We ran HSE06+D3(BJ) on BiSb$_{3}$P$_{4}$Te$_{4}$ (P1) and found that its calculated direct gap E$_{g}$,dir is 1.006 eV.

We ran r2SCAN meta-GGA on Cs2K2AgAuSb2 (P-1) and found that its crystal density is 4.900 g/cm3, its mean nearest-neighbor separation is 3.180 Å, its unit cell dimension a is 6.418 Å, its b-axis length is 6.563 Å, its c-axis lattice parameter is 7.557 Å and its Ag–neighbour distance averaged over the 2 closest atoms is 2.690 Å.

We ran DFT (PBEsol) on face-centered cubic ruthenium and found that its bulk modulus B$_{0}$ is 344 GPa. Measurements on Ru (hcp, P63/mmc) find a bulk modulus of 320.8 GPa.

We ran PET-MAD-S 1.6 (machine-learned potential) on RhHgTlI$_{6}$ (P312) and found that its atomic volume is 40.1 Å³ per atom.

When GaGe$_{5}$ (P-6m2) is calculated with HSE06 hybrid DFT, the calculated band gap E$_{g}$ is 0.00 eV.

We ran DFT-LDA on TlNaS (P4/nmm) (using the AgTlS cell parameters) and found that its calculated direct gap E$_{g}$,dir is 1.610 eV.

We ran PET-OMAD-S (machine-learned potential) on W$_{3}$Te (Pm-3n) and found that its bulk modulus B$_{0}$ is 239 GPa.

We ran DFT (PBEsol) on Ti$_{2}$SiC MAX phase and found that its bulk resistivity at room temperature is 13.9 μΩ-cm.

We ran DFT (PBEsol) on RhPtMo$_{2}$ (Cmmm) and found that its density of states within about 0.2 eV of the Fermi energy is 0.738 states/eV per atom, its avg. Fermi velocity v$_{F}$ is 4.619 10⁵ m/s, its modulus of rigidity (Hill average) is 167.6 GPa, its Young's modulus (Voigt–Reuss–Hill average) is 424.3 GPa, its direction-averaged Drude plasma frequency is 6.672 eV and its ρ × λ (directional average) is 7.232 10⁻¹⁶ Ω m².

When TaC (P-62m) is calculated with r2SCAN meta-GGA, the softest optical mode frequency at q = 0 (negative if unstable) is 95.37 cm⁻¹.

When Cd$_{2}$PbBeS$_{4}$ (I-42m) is calculated with r2SCAN meta-GGA, the atomic volume is 23.6 Å³ per atom.

We ran PET-MAD-S 1.6 (machine-learned potential) on ordered Cd$_{0.875}$Zn$_{0.125}$Te (P3m1) and found that its modulus of rigidity (Hill average) is 12.37 GPa, its Young's modulus (Voigt–Reuss–Hill average) is 33.52 GPa, its elastic stiffness constant C$_{11}$ is 54.81 GPa, its elastic stiffness constant C$_{12}$ is 31.00 GPa, its elastic stiffness constant C$_{13}$ is 26.76 GPa and its elastic stiffness constant C$_{33}$ is 68.49 GPa.

We ran WC on indium monotelluride (InTe) (Fm-3m) ((111)-plane biaxial strain: +1.2%) and found that its calculated band gap E$_{g}$ is 0.00 eV. Experiment gives unstrained InTe (tetragonal TlSe-type, I4/mcm) a band gap of 0.4 eV (77 K, scanning tunnelling spectroscopy).

We ran MACE-MPA-0 (machine-learned potential) on ZrBa$_{6}$Te$_{3}$Se$_{5}$ (Fmm2) and found that its E$_{f}$ is -1.76 eV/atom.

We ran DFT (PBEsol) on ordered CsSbS$_{0.5}$Te$_{1.5}$ (P1) and found that its E$_{f}$ is -0.55 eV/atom.

We ran DFT-LDA on silver thioarsenate (Ag$_{3}$AsS$_{4}$) (Pmn2$_{1}$) (remark: doubtful: it includes the strain energy of another functional's geometry) and found that its E$_{f}$ is -0.10 eV/atom.

When HfCuInSe$_{3}$ (Cmcm) is calculated with HSE06 hybrid DFT, the calculated direct gap E$_{g}$,dir is 0.706 eV.

When SrMg2PtIn (I4mm) is calculated with DFT (PBEsol), the E$_{f}$ is -0.51 eV/atom.

When FrCu3S2 (P-3m1) is calculated with BLYP+D4+SOC (remark: without LO-TO splitting), the top zone-centre optical mode is 418 cm⁻¹.

We ran HSE06 hybrid DFT on Ca2NF (I41/amd) (remark: doubtful: it includes the strain energy of another functional's geometry) and found that its E$_{f}$ is -2.09 eV/atom.

We ran r2SCAN meta-GGA on zirconium germanate (ZrGeO$_{4}$) (Cmmm) ((010) biaxial strain, ε$_{∥}$ = -2.25%, ε$_{⊥}$ = 0) and found that its calculated band gap E$_{g}$ is 2.20 eV.

When AuKSe (Cmcm) is calculated with HSE06 hybrid DFT, the calculated direct gap E$_{g}$,dir is 2.974 eV.

When ZnHf$_{2}$N (R-3m) ((0001) biaxial strain, ε$_{∥}$ = +2.4%, ε$_{⊥}$ = 0) is calculated with DFT (PBEsol) (remark: doubtful), the avg. Fermi velocity v$_{F}$ is 4.445 10⁵ m/s.

We ran OFR2 on NiAs-type niobium monosulfide (P6$_{3}$/mmc) and found that its atomic volume is 15.4 Å³ per atom. When it is measured, the volume is 15.42 Å³/atom (diffraction).

When PbHfO$_{4}$ (Pmmm) is calculated with DFT (PBEsol) (remark: without LO-TO splitting), the top zone-centre optical mode is 718 cm⁻¹.

We ran DFT (PBEsol) on ordered Cs$_{0.25}$Rb$_{0.75}$MgBi (I4mm) and found that its v$_{L}$ (polycrystal) is 2.593 km s⁻¹, its polycrystalline transverse sound velocity is 1.511 km s⁻¹ and its elastic-constant Debye temperature T$_{D}$ is 151.4 K.

We ran r2SCAN meta-GGA on ordered Mg$_{0.5}$Zn$_{0.5}$S$_{0.5}$Se$_{0.5}$ (P6$_{3}$mc) (P = 2 GPa) and found that its orientation-averaged phonon thermal conductivity at room temperature is 14.36 W m⁻¹ K⁻¹, its basal-plane (⊥ c) lattice thermal conductivity at room temperature is 16.46 W m⁻¹ K⁻¹, its c-axis lattice thermal conductivity at room temperature is 10.15 W m⁻¹ K⁻¹ and its Tr(κ$_{L}$)/3 at room temperature with zero isotopic mass variance is 15.03 W m⁻¹ K⁻¹.

We ran DFT (PBEsol) on InB$_{3}$Sb$_{2}$As$_{2}$ (Amm2) ((001)-plane biaxial strain: -1.5%) (remark: without LO-TO splitting) and found that its top zone-centre optical mode is 600 cm⁻¹.

We ran HSEsol on ordered In$_{0.75}$Ga$_{0.25}$As (P-4m2) and found that its calculated band gap E$_{g}$ is 0.55 eV. When In0.75Ga0.25As (alloy, F-43m) is measured, the band gap is 0.57 eV (12 K, band-to-band photoluminescence peak).

When Ga$_{3}$SrSi (I4mm) is calculated with MS-PBEl, the E$_{f}$ is -0.31 eV/atom.

When AlGa$_{6}$AsSb$_{6}$ (Imm2) (uniaxially strained by -1% along [100]) is calculated with r2SCAN meta-GGA, the E$_{strained}$ − E$_{unstrained}$ is 0.830 meV/atom and the stress along the uniaxial loading direction (positive for tension) is -0.959 GPa.

We ran r2SCAN meta-GGA on Cu3Pt (Pm-3m) (remark: without LO-TO splitting) and found that its top zone-centre optical mode is 236 cm⁻¹.